Computed values

Within r2SCAN with independent particles and r2SCAN's gap, at long wavelengths, LiPaF6 (Fm-3m) (gap: own, wavelength: 589, thickness: 500) is found to have an index of refraction n(λ → ∞) at the independent-particle level of 1.49 and a Δn(ω→0) in the IPA of 0.000.
KTlTe3 (C2/c) (gap: own, wavelength: 2000, thickness: 500) was studied in r2SCAN+rVV10 with independent particles and r2SCAN+rVV10's gap, at long wavelengths, where its index of refraction n(λ → ∞) at the independent-particle level equals 4.04 and its Δn(ω→0) in the IPA equals 1.889.
Within r2SCAN with independent particles and HSE06's gap, at long wavelengths, Ca2(O2)F2 (P-3m1) (gap: HSE06, wavelength: 589, thickness: 500) is found to have an index of refraction n(λ → ∞) at the independent-particle level of 1.57 and a Δn(ω→0) in the IPA of 0.073.
KBaGeP2 (Fmmm) (gap: HSE06, wavelength: 589, thickness: 50) was studied in r2SCAN with independent particles and HSE06's gap, at long wavelengths, where its index of refraction n(λ → ∞) at the independent-particle level equals 2.94 and its Δn(ω→0) in the IPA equals 0.633.
Within r2SCAN with independent particles and HSE06's gap, at long wavelengths, InSnF3 (P4mm) (gap: HSE06, wavelength: 589, thickness: 500) is found to have an index of refraction n(λ → ∞) at the independent-particle level of 1.87 and a Δn(ω→0) in the IPA of 0.040.
Li3Ge4Cl11 (C2) (gap: HSE06, wavelength: 589, thickness: 500) was studied in r2SCAN+D4 with independent particles and HSE06's gap, at long wavelengths, where its index of refraction n(λ → ∞) at the independent-particle level equals 2.00 and its Δn(ω→0) in the IPA equals 0.246.
Au2BrCl (Pmma) (gap: HSE06, wavelength: 589, thickness: 500) was studied in r2SCAN+rVV10 with independent particles and HSE06's gap, at long wavelengths, where its index of refraction n(λ → ∞) at the independent-particle level equals 2.35 and its Δn(ω→0) in the IPA equals 0.171.
Ba2HfSbO6 (Cmmm) (gap: HSE06, wavelength: 589, thickness: 500) was studied in r2SCAN with independent particles and HSE06's gap, at long wavelengths, where its index of refraction n(λ → ∞) at the independent-particle level equals 2.17 and its Δn(ω→0) in the IPA equals 0.124.
CsLu2F7 (Cmmm) (gap: own, wavelength: 165, thickness: 500) was studied in r2SCAN with independent particles and r2SCAN's gap, at long wavelengths, where its index of refraction n(λ → ∞) at the independent-particle level equals 1.54 and its Δn(ω→0) in the IPA equals 0.006.
Within r2SCAN with independent particles and HSE06's gap, at long wavelengths, GaAlSe2 (R3m) (gap: HSE06, wavelength: 589, thickness: 500) is found to have an index of refraction n(λ → ∞) at the independent-particle level of 2.60 and a Δn(ω→0) in the IPA of 0.075.
Within r2SCAN with independent particles and HSE06's gap, at long wavelengths, Rb3BN2 (R-3c) (gap: HSE06, wavelength: 589, thickness: 500) is found to have an index of refraction n(λ → ∞) at the independent-particle level of 1.84 and a Δn(ω→0) in the IPA of 0.125.
Within r2SCAN+rVV10 with independent particles and r2SCAN+rVV10's gap, at long wavelengths, CsPdPtSe3 (C2/m) (gap: own, wavelength: 589, thickness: 500) is found to have an index of refraction n(λ → ∞) at the independent-particle level of 3.15 and a Δn(ω→0) in the IPA of 0.785.
Within r2SCAN with independent particles and G0W0's gap, at long wavelengths, B2S3 (P1) (gap: G0W0, wavelength: 589, thickness: 500) is found to have an index of refraction n(λ → ∞) at the independent-particle level of 2.03 and a Δn(ω→0) in the IPA of 0.531.
NaNbI2Cl6 (P-1) (gap: HSE06, wavelength: 620, thickness: 500) was studied in r2SCAN with independent particles and HSE06's gap, at long wavelengths, where its index of refraction n(λ → ∞) at the independent-particle level equals 2.20 and its Δn(ω→0) in the IPA equals 0.463.
Within r2SCAN+rVV10 with independent particles and HSE06's gap, at long wavelengths, InAl2P3 (Imm2) (gap: HSE06, wavelength: 589, thickness: 500) is found to have an index of refraction n(λ → ∞) at the independent-particle level of 2.79 and a Δn(ω→0) in the IPA of 0.026.
Within r2SCAN+rVV10 with independent particles and HSE06's gap, at long wavelengths, K2MgH4 (I4/mmm) (gap: HSE06, wavelength: 589, thickness: 500) is found to have an index of refraction n(λ → ∞) at the independent-particle level of 1.70 and a Δn(ω→0) in the IPA of 0.001.
KSr3SnSb (Pmc21) (gap: G0W0, wavelength: 1064, thickness: 500) was studied in r2SCAN+rVV10 with independent particles and G0W0's gap, at long wavelengths, where its index of refraction n(λ → ∞) at the independent-particle level equals 3.34 and its Δn(ω→0) in the IPA equals 0.025.
PbMoO4 (I41/amd) (gap: own, wavelength: 589, thickness: 500) was studied in r2SCAN with independent particles and r2SCAN's gap, at long wavelengths, where its index of refraction n(λ → ∞) at the independent-particle level equals 2.19 and its Δn(ω→0) in the IPA equals 0.183. Experiment gives PbMoO4 (I41/a) a refractive index of 2.26 (at 633 nm, lower of two principal indices). Experiment gives PbMoO4 (wulfenite, I41/a) a size of the birefringence of 0.121 (at 589 nm, uniaxial negative).
CsYCdSe3 (Cmcm) (gap: own, wavelength: 589, thickness: 500) was studied in r2SCAN+rVV10 with independent particles and r2SCAN+rVV10's gap, at long wavelengths, where its index of refraction n(λ → ∞) at the independent-particle level equals 2.38 and its Δn(ω→0) in the IPA equals 0.135.
RbB5C (Pm) (gap: G0W0, wavelength: 1550, thickness: 500) was studied in r2SCAN with independent particles and G0W0's gap, at long wavelengths, where its index of refraction n(λ → ∞) at the independent-particle level equals 2.40 and its Δn(ω→0) in the IPA equals 0.021.
Within r2SCAN with independent particles and r2SCAN's gap, at long wavelengths, HfGeTe4 (Pmn21) (gap: own, wavelength: 589, thickness: 500) is found to have an index of refraction n(λ → ∞) at the independent-particle level of 3.46 and a Δn(ω→0) in the IPA of 0.597.
Within r2SCAN with independent particles and HSE06's gap, at long wavelengths, Rb(AsF3)(BF4) (P213) (gap: HSE06, wavelength: 193, thickness: 500) is found to have an index of refraction n(λ → ∞) at the independent-particle level of 1.42 and a Δn(ω→0) in the IPA of 0.000.
beta-PbO (Pbcm) (gap: HSE06, wavelength: 589, thickness: 500) was studied in r2SCAN+rVV10 with independent particles and HSE06's gap, at long wavelengths, where its index of refraction n(λ → ∞) at the independent-particle level equals 2.46 and its Δn(ω→0) in the IPA equals 0.087. As measured, it has a refractive index of 2.61 (mineral optics) and a size of the birefringence of 0.2 (massicot, at 671 nm, greatest minus least index, Li light).
Within r2SCAN with independent particles and HSE06's gap, at long wavelengths, chalcopyrite CdSnP2 (I-42d) (gap: HSE06, wavelength: 589, thickness: 500) is found to have an index of refraction n(λ → ∞) at the independent-particle level of 3.16 and a Δn(ω→0) in the IPA of 0.020. Experimentally, it has a refractive index of 3.1 (chalcopyrite, at 1600 nm).